DFT results

Task: estimate the rigid-ion Morse (force field) result for Ba2SrTi3O9 (Pmm2) (remark: doubtful).
Answer: frequency of the lowest Γ-point optical mode (negative values denote imaginary frequencies) 101.7 cm^-1

Q: What does LDA give for CuCrS2 (copper chromium disulfide) (R3m, No. 160) (remark: without LO-TO splitting)?
A: The ω_max(Γ) is 420 cm^-1.

Q: What does r²SCAN give for ordered GeS0.25Se0.75 (Pmmm, No. 47)?
A: The V/N is 21.6 A^3/atom.

Q: What does RPBE give for PbSi4CGe4 (Imm2, No. 44) (+3% biaxial strain in the (001) plane)?
A: The electronic DOS in a window of about ±0.2 eV centered on the Fermi energy is 0.114 states/eV per atom.

Task: estimate the GGA-PBEsol result for paraelectric lithium niobate (R-3c, No. 167).
Answer: frequency of the lowest Γ-point optical mode (negative values denote imaginary frequencies) -199.1 cm^-1

Q: What does GLLB-SC give for rhombohedral aluminum carbide (R-3m, No. 166)?
A: The electron band mass is 0.38 m0.

Q: What does vdW-DF-C09 give for Ti3Al3C5 (P63/mmc) (at 5 GPa)?
A: The calculated energy gap is 0.00 eV.

Task: estimate the PBE+U result for Sr4Gd2Pt6O13 (Fmmm, No. 69).
Answer: V/N 16.1 A^3/atom

Task: estimate the PET-MAD-S 1.6 (machine-learned potential) result for ordered Sn0.25Si0.25Ge0.5 (P-4m2, No. 115) (+1.2% uniaxial strain along [001]).
Answer: strain energy per atom 0.805 meV/atom and stress along the uniaxial loading direction (positive for tension) 0.868 GPa

Task: estimate the Tersoff (force field) result for ordered Si0.5Ge0.5 (Pmma, No. 51) (-0.8% uniaxial strain along [001]) (remark: without LO-TO splitting).
Answer: ω_max(Γ) 514 cm^-1
As measured, Si0.5Ge0.5 (diamond-type random alloy, Fd-3m) has a highest zone-centre phonon of 490 cm⁻¹ (film, 300 K, Raman scattering).

Task: estimate the GGA-PBEsol result for SrZn2Si2 (Imm2).
Answer: V/N 18.7 A^3/atom

Q: What does GGA-PBE give for LiVSe2 (R-3m) (at 2 GPa)?
A: The magnetic moment per atom is 0.50 μB/atom.

Q: What does PET-OMAD-S (machine-learned potential) give for simple cubic silicon (+2% biaxial strain in the (111) plane)?
A: The V/N is 16.0 A^3/atom.
In experiments on unstrained Si (Fd-3m), the volume is 20.02 Å³/atom (diffraction).

Q: What does GGA-PBE give for orthorhombic nickel germanide (Pnma, No. 62) (at 9 GPa)?
A: The calculated energy gap is 0.00 eV.

Q: What does r²SCAN give for Al3NPAs (P3m1)?
A: The V/N is 17.6 A^3/atom.

Task: estimate the GGA-PBEsol result for CsCl-type cobalt aluminide.
Answer: density ρ 6.296 g/cc, avg. NN distance rNN 2.451 Å, lattice parameter a 2.830 Å and avg. NN distance at the Al site (12 neighbors) 2.577 Å
In the lab, it shows a density of 6.07 g/cm³ (pycnometric) and a = 2.86 Å.

Task: estimate the r²SCAN result for PbCd2SeTe2 (Imm2, No. 44) (at 2 GPa).
Answer: largest Se–ligand distance in the first coordination shell 2.911 Å and (V − V0)/V0 -4.666 %

Task: estimate the PBE+D3 result for BaLi2 (P6/mmm, No. 191).
Answer: frequency of the lowest Γ-point optical mode (negative values denote imaginary frequencies) 154.2 cm^-1

Q: What does rigid-ion Morse (force field) give for ordered BaTi0.5Zr0.5O3 (P4/mmm, No. 123) (at 3 GPa)?
A: The V/N is 13.6 A^3/atom.

Q: What does LAK give for ReBC (P6_3mc, No. 186)?
A: The electronic DOS in a window of about ±0.2 eV centered on the Fermi energy is 0.229 states/eV per atom.

Q: What does GGA-PBE give for B1 gallium nitride (+0.8% uniaxial strain along [111]) (remark: doubtful)?
A: The directional harmonic mean hole mass ⟨1/mh*⟩⁻¹ is 0.658 m0.
Experimentally, unstrained GaN (P63mc) has a hole mass of 0.6 m_e (300 K).

Task: estimate the GGA-PBE result for ordered Ga0.2Al0.8P0.2As0.8 (R3m, No. 160) (-2% biaxial strain in the (0001) plane).
Answer: V/N 22.3 A^3/atom

Q: What does EAM (force field) give for CoAgCu2 (Pmm2, No. 25) (+0.8% uniaxial strain along [001])?
A: The V/N is 13.3 A^3/atom.

Q: What does GGA-PBEsol give for Li5PS4Cl2 (Amm2, No. 38)?
A: The formation energy is -1.26 eV atom⁻¹.